Calculations on orthorhombic ScRh4Al3 in Pmmm, orthorhombic with SCAN yield a density of states within about 0.2 eV of the Fermi level of 0.257 states/eV per atom.

Calculations on orthorhombic AlNbO4 in Cmcm, orthorhombic with SevenNet-l3i5 (machine-learned potential) yield an energy of formation of -2.63 eV/atom.

With PET-MAD-S 1.6 (machine-learned potential), we obtain for tetragonal Y4Ag3Cd in P4/mmm, tetragonal a bulk modulus of 65 GPa.

With GGA-PBEsol, we obtain for orthorhombic HgGeS in Cmcm, orthorhombic an energy of formation of -0.13 eV/atom.

Calculations on β-MnO2 in P42/mnm, tetragonal (+1.5% (001) biaxial strain, out-of-plane dimension fixed) with HISS yield a calculated smallest direct gap of 2.348 eV and a largest spin moment on one atom of 2.598 μB. Experimentally, unstrained MnO2 (P42/mnm) has an ordered moment of 2.34 μB (for Mn). Experimentally, unstrained MnO2 (β, P42/mnm) has a band gap of 0.26 eV.

With HSE06+D3(BJ), we obtain for triclinic C4H5N3S in P-1, triclinic a mean electron mass of 1.82 m_e.

Calculations on tetragonal Zr5Zn in P4/mmm, tetragonal with LDA (remark: doubtful: it includes the strain energy of another functional's geometry) yield an energy of formation of -0.08 eV/atom.

Calculations on monoclinic ordered Sn2PbS1.5Te1.5 in P2/m, monoclinic with GGA-PBEsol yield a volume of 28.5 Å³/atom.

With r²SCAN, we obtain for tetragonal WRh4 in I4/m, tetragonal a density of states within about 0.2 eV of the Fermi level of 1.149 states/eV per atom.

Calculations on tetragonal Ir3Au in I4/mmm, tetragonal with GGA-PBEsol yield a density of states within about 0.2 eV of the Fermi level of 1.082 states/eV per atom and a mean Fermi velocity of 3.920 10⁵ m/s.

With r²SCAN, we obtain for tetragonal Ba2TaO4 in I4/mmm, tetragonal a density of states within about 0.2 eV of the Fermi level of 0.299 states/eV per atom.

With LDA+U, we obtain for tetragonal SrAgO2 in P4/mmm, tetragonal a density of states within about 0.2 eV of the Fermi level of 0.150 states/eV per atom and a mean Fermi velocity of 8.411 10⁵ m/s.